With HSE06@PBE, we obtain for wurtzite BeO (P63mc) (+1.5% uniaxial strain along [0001]) a calculated E_g of 9.37 eV. When unstrained BeO (P63mc) is measured, the band gap is 10.59 eV (ground-state structure, not zinc-blende; at Γ).
With PET-OMat-S (machine-learned potential), we obtain for Sc₆BSnSi (P6̄) a formation energy of -0.46 eV per atom.
Calculations on LiCuIn₂S₄ (I4̄) with GGA-PBE yield a formation energy of -0.72 eV per atom.
With HSE06@PBE, we obtain for Ge₄SSe₃ (Pm) (-2.25% uniaxial deformation along [010]) (remark: doubtful: the step to a band edge, which was taken from another method's bands, may not hold here) a calculated E_g of 1.30 eV. When GeS0.25Se0.75 (alloy, Pnma) is measured, the band gap is 1.27 eV (nanostructure, diffuse reflectance).
With SevenNet-l3i5 (machine-learned potential), we obtain for CoPt₂Si₆ (P3̄m1) a C44 of 14.39 GPa, a VRH Poisson's ratio of 0.434, a longitudinal sound velocity v_l (polycrystalline) of 4.739 km/s, an isotropic aggregate V_S of 1.619 km/s and a Debye temperature derived from elastic moduli of 223.1 K.
Calculations on Nb₂WMo₂ (C2/m) (+1.2% uniaxial deformation along [010]) with PW91 yield a calculated E_g of 0.00 eV.
With rev-vdW-DF2, we obtain for Ge₂As₂Te₅ (P3m1) (ordered, space group P3m1, 14% unlike pairs) a DOS within ~0.4 eV of E_F of 0.288 states/eV per atom and an E − E(P3̄m1 order, 29% unlike pairs) of 7.905 meV atom⁻¹.
With GGA-PBEsol, we obtain for InAlPAs (Pmm2) an isotropic aggregate V_S of 2.855 km/s and a Debye temperature derived from elastic moduli of 328.4 K.
Calculations on InAlPSb (P3m1) with PBE+D3(BJ) yield a C33 of 123.4 GPa and a C44 of 22.11 GPa.
With GGA-PBEsol, we obtain for NbW₂CN₂ (Cm) (-0.75% equibiaxial strain in (001)) a cell length a of 7.510 angstrom, a unit cell dimension b of 2.875 angstrom, a c-axis lattice parameter of 5.803 angstrom, a mass per unit volume of 13.57 g/cm^3, an average nearest-neighbor distance of 2.165 angstrom and a min. W–1NN distance of 2.166 angstrom.
Calculations on LiCuS (P63/mmc) (+1% biaxial strain in the (0001) plane) with GGA-PBE (remark: doubtful) yield an average electronic part of the relative permittivity of 8.635 and a polarization-averaged long-wavelength refractive index of 2.938.
Calculations on PtNi₃Ti₂Si₂ (Pm) with SevenNet-l3i5 (machine-learned potential) yield a G_H of 46.48 GPa and a VRH-averaged elastic modulus E of 128.0 GPa.
With revPBE, we obtain for CoRh (P2₁/m) (in the CoFe lattice) (remark: doubtful) a mean Fermi speed of 2.130 10⁵ m/s.
With GGA-PBE, we obtain for BaCaSn₂O₆ (Fm3̄m) (remark: doubtful) a calculated direct gap E_g,dir of 0.804 eV.
Calculations on orthorhombic InS (Pnnm) (started as Pnnm) with GW (G0W0@PBE) yield a calculated direct gap E_g,dir of 2.193 eV. Measurements on it find a smallest direct gap of 2.58 eV (orthorhombic, single crystal, 10 K, optical absorption).
With rSCAN, we obtain for Fe₃NiSb₄ (P2/m) (remark: doubtful: it includes the strain energy of another functional's geometry) a formation energy of 0.08 eV per atom.
Calculations on a two-dimensional crystal of Bi₄SeTe₅ (uniaxially strained in-plane by +3.6%, normal to a shortest lattice vector) with GGA-PBE yield an electron affinity of 4.72 eV.
Calculations on Zr5C2N3 (R-3m) (+3% biaxial strain in the (0001) plane, other dimensions held) with r2SCAN meta-GGA yield a calculated E_g of 0.00 eV.
With LDA (VWN), we obtain for AuGaBr₄ (C2/m) (in the AuInBr₄ lattice) a calculated E_g of 0.23 eV.
With PET-OMat-S (machine-learned potential), we obtain for CsCl-type ruthenium monosilicide (+2% biaxial strain parallel to (001), zero out-of-plane strain) (remark: without LO-TO splitting) a top zone-centre optical mode of 196 cm^-1.
With GGA-PBE, we obtain for rock-salt CrN (Fm-3m) (remark: not the ground state; doubtful) an average volume per atom of 9.1 Å3/atom. Experimentally, it has a volume of 8.92 Å³/atom (diffraction).
With HSE06 hybrid DFT, we obtain for corundum-type chromium(III) oxide a calculated E_g of 4.42 eV. Experimentally, it has a band gap of 3.3 eV (crystalline).
With GGA-PBEsol, we obtain for indium(III) antimonide (P4/mmm) (under 1 GPa pressure) a relative volume variation of -1.874 %.
Calculations on germanium with r2SCAN+rVV10 yield an average volume per atom of 22.6 Å3/atom. In the lab, Ge (Fd-3m) shows a volume of 22.63 Å³/atom (diffraction).
With GFN1-xTB (tight binding), we obtain for a sheet of Mo2S3Se (+1% biaxial strain in its plane) a calculated E_g of 1.10 eV.
Calculations on A15 Mo₃Ir (+1.5% biaxial strain parallel to (110), zero out-of-plane strain) with DFT-LDA yield a calculated E_g of 0.00 eV. Experimentally, unstrained Mo3Ir (Pm-3n) has a band gap of 0 eV (a metal, no gap).
With PET-OMat-S (machine-learned potential), we obtain for Ni3Pt (Pm-3m) (on the lattice of Ni3Fe) (remark: without LO-TO splitting) a top zone-centre optical mode of 317 cm^-1.
Calculations on GaAl₃N₄ (P3m1) with mBJ yield an effective mass of electrons of 0.32 m0.
With GGA-PBE, we obtain for Sn4P3 (R-3m) a DOS within ~0.2 eV of E_F of 0.317 states/eV per atom.
With LAK, we obtain for Hf₅Te₄ (I4/m) a DOS within ~0.2 eV of E_F of 0.512 states/eV per atom.
With GGA-PBE, we obtain for a two-dimensional crystal of GeSnS₄ a calculated direct gap E_g,dir of 1.183 eV.
With GGA-PBEsol, we obtain for Hf₂SnSiO₈ (I4̄m2) (+1.5% equibiaxial strain in (100)) a calculated direct gap E_g,dir of 3.283 eV.